Calculated properties

At the r2SCAN level, NbP2 (C2/m, no. 12) (+2.4% [010] uniaxial strain) shows a d_max from P to its first coordination shell of 2.934 Å and an average strain perpendicular to the loading direction of -0.446 %.
At the r2SCAN+D3(BJ)-ATM level, Cd2ThS4 (Cmmm) shows an effective mass of electrons of 0.23 m0.
In experiments on ZrAs (P63/mmc), the volume is 20.16 Å³/atom (diffraction). At the MACE-MPA-0 (machine-learned potential) level, ZrAs (R3m, no. 160) shows a V/N of 20.4 Å³ per atom.
According to optB86b-vdW, Sn2MgPb2S5 (R-3m, no. 166) has a calculated bandgap of 0.00 eV.
At the PBEsol level, ordered SnS0.5Se0.5 (C2/m, no. 12) shows a V/N of 25.0 Å³ per atom.
At the HSE06+D3(BJ) level, PtSSe (P-3m1, no. 164) (remark: doubtful: it relaxed to a cell whose proportions differ from the given one's by over 8%) shows a V/N of 18.0 Å³ per atom.
According to r2SCAN+D3(BJ)-ATM, CdCa3O4 (Pmmm, no. 47) (-0.5% equibiaxial strain in (001)) has a calculated bandgap of 2.89 eV.
According to rVV10, MnMgSi (P4/nmm, no. 129) (remark: not the ground state) has a V/N of 15.6 Å³ per atom.
At the PBEsol level, HfMo2Si2C5 (P3m1) (remark: doubtful: the cell is unstable against strain in DFT) shows a stiffness matrix element C11 of 313.4 GPa, a stiffness matrix element C12 of 138.8 GPa, a stiffness matrix element C13 of 141.1 GPa, a stiffness matrix element C33 of 421.8 GPa and a stiffness matrix element C44 of -78.42 GPa.
At the rVV10 level, PtTeCl2 (P21/m, no. 11) shows a V/N of 26.1 Å³ per atom.
At the PBE0-1/3 level, In5GaP5Sb (Pmm2) shows a calculated bandgap of 1.89 eV.
At the r2SCAN level, Cs2PuCl6 (P-3m1) (+0.8% biaxial strain in the (11-20) plane) shows a net magnetization of 0.44 μB/atom.
At the AM05 level, Al6Fe3Ti2Hf (Imm2, no. 44) shows a calculated bandgap of 0.46 eV.
At the r2SCAN0 level, SnCu2BeSeS3 (P1, no. 1) (at a pressure of 20 GPa) shows a calculated minimum direct band gap of 3.069 eV.
According to r2SCAN, GaY3 (P4/mmm, no. 123) has a product of resistivity and electron mean free path in the ab plane of 17.79 10⁻¹⁶ Ω m² and a ρλ figure of merit for c-axis transport of 14.85 10⁻¹⁶ Ω m².
At the LC-ωPBE level, SnCd3S3Te (R3m, no. 160) shows a lowest q = 0 optical phonon frequency ν_opt (minus sign if imaginary) of 54.88 cm⁻¹.
At the MACE-MPA-0 (machine-learned potential) level, ordered In0.75Al0.25P0.75Sb0.25 (R3m, no. 160) shows a formation energy per atom of -0.20 eV/atom.
At the r2SCAN level, KAcSe2 (R-3m, no. 166) (-2% equibiaxial strain in (0001)) shows a lowest q = 0 optical phonon frequency ν_opt (minus sign if imaginary) of 87.44 cm⁻¹, a one-third of the trace of the high-frequency dielectric tensor of 4.531, a zero-frequency electronic refractive index (directional average) of 2.129 and a ne − no of -0.228.
At the PBEsol level, Li5AgCu4 (Cmmm) shows a V/N of 13.4 Å³ per atom.
According to HSE06, Heusler GaMnCo2 (Fm-3m, no. 225) (+1.5% [111] uniaxial strain) (remark: doubtful) has a strain energy of 2.181 meV atom⁻¹ and a longitudinal stress in uniaxial tension (+) or compression (−) of 3.496 GPa.
At the r2SCAN+SOC level, SnThLi2Se4 (P2/m, no. 10) shows a formation energy per atom of -1.37 eV/atom.
At the LDA level, BaHf2As2 (I4/mmm) shows an electronic DOS in a window of about ±0.2 eV centered on the Fermi energy of 0.779 states/eV per atom.
According to r2SCAN, CsYHgF6 (P312) (-1% uniaxial strain along [0001]) has a strain energy of 0.087 meV atom⁻¹ and a longitudinal stress in uniaxial tension (+) or compression (−) of -0.125 GPa.
At the PET-OMat-S (machine-learned potential) level, La2AgSi3 (P-6m2) (remark: without LO-TO splitting) shows a highest phonon wavenumber at q = 0 (without LO–TO splitting) of 311 cm⁻¹.